WC gives ZrTa7C8 [P2/m] a DOS within ~0.4 eV of E_F of 0.317 states/eV per atom. As measured, BaZr0.5Sn0.5O3 (alloy, Pm-3m) has a band gap of 4.2 eV (UV-vis diffuse reflectance at room temperature). DFT-LDA predicts that Ba2ZrSnO6 [P4/mmm] has a computed E_g (direct) of 3.770 eV. rev-vdW-DF2 gives TiTe₂ [P6₃/mmc] a second-order elastic constant C44 of 6.04 GPa and a Poisson's ratio ν_H in the Hill approximation of 0.318. r2SCAN meta-GGA gives Cr₂SO₄F₂ [C2/c] a highest spin moment of any atom of 3.740 Bohr magnetons. r2SCAN meta-GGA predicts that PbSi₉ [R3m] has a volume per atom of 21.7 Å^3/atom. DFT (PBE) predicts that TaNbV2N4 [Pm] (+1.5% uniaxial strain along [100]) has a lattice parameter a of 7.549 Å, a length of lattice vector b of 2.863 Å, a c lattice constant of 7.412 Å, a calculated density of 9.006 g/cm^3, an average nearest-neighbour interatomic distance of 2.119 Å and a d_min(V–first shell) of 2.059 Å. DFT (PBE) gives NbAlO₄ [P2₁] (keeping the ScNbO₄ lattice) (remark: doubtful) a directionally averaged hole effective mass (harmonic mean) of 2.130 mₑ. MACE-MPA-0 (machine-learned potential) gives AlGa₂P₃ [P3m1] ((112̄0) plane strained biaxially by +1%) a volume per atom of 21.1 Å^3/atom. When CrB2 (hexagonal C32 (AlB2-type), P6/mmm) at ambient pressure is measured, the ordered moment is 0.5 μB (single crystal, for Cr, neutron scattering). AM05 predicts that AlB2-type CrB₂ [P6/mmm] (at 4 GPa) has a DOS within ~0.2 eV of E_F of 0.764 states/eV per atom, a mean Fermi speed of 3.019 10⁵ m/s, a spin polarization near the Fermi level of 24.43 % and a highest spin moment of any atom of 0.188 Bohr magnetons. DFT (PBE) gives Y3NbO7 [Cmmm] a computed E_g (direct) of 2.787 eV. DFT (PBE) gives 2H-GaP ((0001) plane strained biaxially by -1.5%) a lattice strain Δd/d_0 of the (0001) planes of 0.541 %. In the lab, GeTe (Fm-3m) shows a volume of 27.16 Å³/atom (diffraction). r2SCAN meta-GGA gives GeTe [P6₃/mmc] a volume per atom of 33.4 Å^3/atom. Experimentally, Cu2CsCl3 (Cmcm) has an optical gap of 4.33 eV (film, 90 K, optical absorption). DFT (PBEsol) predicts that Cu₂CsCl₃ [Cmcm] ((001) plane strained biaxially by +1.6%) has a computed band-gap energy of 1.91 eV. WC predicts that dolomite-type CdMgC₂O₆ [R3̄] (remark: doubtful) has a m_e* of 0.91 mₑ. SevenNet-l3i5 (machine-learned potential) gives Mn₂ZnSe₄ [Fd3̄m] (ε_[001] = +1.5%, uniaxial) a volume per atom of 21.9 Å^3/atom. DFT (PBE) predicts that Ca2Cd6SiGe [P4mm] has a computed band-gap energy of 0.00 eV.